{"compound": "SrGe2", "space_group": "P-3m1", "method": "HSE06 hybrid DFT", "volume [Å^3/atom]": 25.5, "experiment": "volume 25.11 Å³/atom (diffraction)"}
{"compound": "Tl₂Te₃", "space_group": "Cc", "method": "RPBE", "remark": "it relaxed far from the starting structure", "volume [Å^3/atom]": 41.9, "experiment": "volume 32.91 Å³/atom (diffraction)"}
{"compound": "NiSO₄·H₂O", "space_group": "C2/c", "method": "MS2", "volume [Å^3/atom]": 9.6, "experiment": "volume 9.50 Å³/atom (193 K, diffraction)"}
{"compound": "Cs₂TeI₆", "space_group": "Fm3̄m", "method": "r2SCAN meta-GGA", "volume [Å^3/atom]": 46.8}
{"compound": "zvyagintsevite (Pd₃Pb)", "method": "PET-MAD (a learned potential that was trained on r2SCAN), at its own relaxed structure and not DFT's", "volume [Å^3/atom]": 17.0, "experiment": "volume 16.16 Å³/atom (diffraction)"}
{"compound": "CoGa₂O₄", "space_group": "Imma", "method": "AM05", "volume [Å^3/atom]": 10.2}
{"compound": "monoclinic GeP", "method": "LAK", "volume [Å^3/atom]": 23.8, "experiment": "volume 20.75 Å³/atom (90 K, diffraction)"}
{"compound": "Cs3Sb2I9", "space_group": "P-3m1", "method": "r2SCAN+rVV10", "volume [Å^3/atom]": 45.1, "experiment": "volume 46.04 Å³/atom (diffraction)"}
{"compound": "Mg3Al2Si3O12", "space_group": "Ia-3d", "method": "r2SCAN+D3", "volume [Å^3/atom]": 9.3, "experiment": "volume 9.39 Å³/atom (diffraction)"}
{"compound": "Na2O2", "space_group": "P-62m", "method": "revTPSS", "volume [Å^3/atom]": 12.6, "experiment": "volume 12.48 Å³/atom (diffraction)"}
{"compound": "CuP₂", "space_group": "P2₁/c", "method": "AM05", "volume [Å^3/atom]": 15.6, "experiment": "volume 16.14 Å³/atom (diffraction)"}
{"compound": "Y₅Sn₃", "space_group": "P6₃/mcm", "method": "PET-OMATPES (a learned potential that was trained on r2SCAN), at its own relaxed structure and not DFT's", "volume [Å^3/atom]": 28.7, "experiment": "volume 28.03 Å³/atom (diffraction)"}